DFT results

MgIn3Sc4Ni2 intermetallic (Amm2, no. 38) by r2SCAN+rVV10 => cell volume per atom 19.7 Å³/atom
CdInGaTe2S2 (P1) by DFT-HSE06 => theoretical band gap 1.90 eV
ordered Sn0.25Ge0.75Se0.25Te0.75 (Pm, no. 6), (001) biaxial strain, ε = -1% by r2SCAN+rVV10 (remark: without LO-TO splitting) => highest Γ-point phonon frequency 214 1/cm
beta-NaFeO2-type zinc germanium nitride by DFT-PBEsol => cell volume per atom 11.3 Å³/atom; vs experiment: volume = 11.40 Å³/atom (diffraction)
ZrNbSn intermetallic (I4/mmm, no. 139), (110) biaxial strain, ε = +2% by DFT-PBEsol => cell volume per atom 21.3 Å³/atom
HfTaNbIr intermetallic (F-43m, no. 216) by DFT-PBEsol => K_0 219 GPa
lithium ruthenium bromide (LiRuBr4) (I-4, no. 82) by SCAN+rVV10 (remark: doubtful: a missing or small moment may come from starting with too little spin, or none) => total magnetic moment per atom 0.17 Bohr magnetons per atom
ordered In0.5Al0.5P0.5As0.5 (Pmm2, no. 25), -1.5% uniaxial deformation along [001] by DFT-r2SCAN => cell volume per atom 24.1 Å³/atom
manganese nitride (Mn6N) (P-31m, no. 162), (0001) biaxial strain, ε = +0.8% by DFT-HSE06 => minimum optical phonon frequency ω_min at the Γ point (imaginary modes negative) 66.12 1/cm
RbSbTe2 (R3m, no. 160), in the unit cell of KSbTe2 by DFT-r2SCAN => mean distance to the closest neighbouring atom 3.204 angstrom, average of the 6 shortest interatomic distances from the Rb site 3.583 angstrom
beryllium mercury cadmium selenide (BeHgCdSe3) (Imm2, no. 44) by rSCAN => direction-averaged hole mass m_h (harmonic mean) 0.215 m₀
lutetium zinc titanium oxide (Lu2ZnTiO6) (R-3, no. 148), in the unit cell of La2ZnTiO6 by DFT-r2SCAN (remark: without LO-TO splitting) => highest Γ-point phonon frequency 664 1/cm
MgLa2 intermetallic (P4/mmm, no. 123) by DFT-HSE06 => theoretical band gap 0.00 eV
Zr4AgGa intermetallic (I422, no. 97), -2.4% uniaxial deformation along [100] by DFT-r2SCAN => cell volume per atom 20.7 Å³/atom
zircon scandium vanadate, at a pressure of 8 GPa by vdW-DF2 (remark: without LO-TO splitting) => highest Γ-point phonon frequency 920 1/cm; vs experiment: ScVO4 (I41/amd) at ambient pressure: highest zone-centre phonon = 914.2 cm⁻¹ (powder, Raman)
AgPtPd2 intermetallic (P4/mmm, no. 123), in the unit cell of MgPtPd2 by DFT-r2SCAN => free-carrier plasma energy averaged over all directions 6.592 eV, unscreened plasma energy in the basal plane 6.326 eV, ħω_p,c 7.095 eV, product of resistivity and electron mean free path, averaged over directions 6.764 10⁻¹⁶ Ω m², basal-plane ρλ 7.292 10⁻¹⁶ Ω m², c-axis resistivity–mean free path product 5.909 10⁻¹⁶ Ω m²
Cd3ZnS3Te (Pm), +0.5% biaxial strain in the (010) plane by DFT-HSE06 => theoretical minimum direct band gap 1.629 eV, energy relative to the unstrained structure 0.358 meV atom⁻¹, mean in-plane normal stress in the tension-positive convention 0.438 GPa
MnFeZnAl3 intermetallic (I4/mmm, no. 139) by DFT-HSE06 (remark: doubtful: it relaxed to a cell whose proportions differ from the given one's by over 8%) => ΔH_f -0.02 eV/atom
ordered Hf0.5Zr0.5GeO4 (Cmmm, no. 65) by DFT-r2SCAN => CBM effective mass 0.39 m₀
Li5Se (P-62m) by vdW-DF2 => ΔH_f -0.49 eV/atom
Mo3Ru2Cu3 intermetallic (P-4m2, no. 115) by PET-OMat-S (machine-learned potential) => G_H 48.30 GPa, Young's modulus (Voigt–Reuss–Hill average) 135.0 GPa, elastic stiffness constant C11 230.2 GPa, elastic stiffness constant C12 203.4 GPa, elastic stiffness constant C13 214.5 GPa, elastic stiffness constant C33 264.6 GPa
purple plague (AuAl2) (Fm-3m), -1.5% biaxial strain in the (111) plane, other dimensions held by r2SCAN-L => N(E) within ~0.2 eV of E_F 0.303 states/eV per atom, average Fermi velocity 10.66 10⁵ m/s, energy relative to the unstrained structure 6.844 meV atom⁻¹, mean in-plane normal stress in the tension-positive convention -3.963 GPa
scandium aluminum oxide (ScAl3O6) (P-6m2, no. 187) by DFT-PBEsol => K_0 198 GPa
SrCuBi intermetallic (I41md, no. 109) by PET-OMat-S (machine-learned potential) (remark: without LO-TO splitting) => highest Γ-point phonon frequency 157 1/cm